| Crystal | Space group | Theory | Remark | net magnetization [μ_B/atom] | experimental value |
|---|---|---|---|---|---|
| orthorhombic CuFe<sub>2</sub>S<sub>3</sub> | - | r2SCAN+D3 | D3 may have made this false; in its own antiferromagnetic order | 0.00 | - |
| Ru2VSi | Fm-3m | revPBE+D3 | in its own antiferromagnetic order | 0.00 | - |
| Gd4GaSbS9 | Aea2 | vdW-DF3-opt2 | in its own antiferromagnetic order | 0.00 | - |
| orthorhombic CaIrO<sub>3</sub> (calcium iridate) | Cmcm, orthorhombic | r2SCAN0 | in its own antiferromagnetic order | 0.00 | saturation moment per atom 0.008 μB (polycrystal, 5 K, SQUID magnetometry) |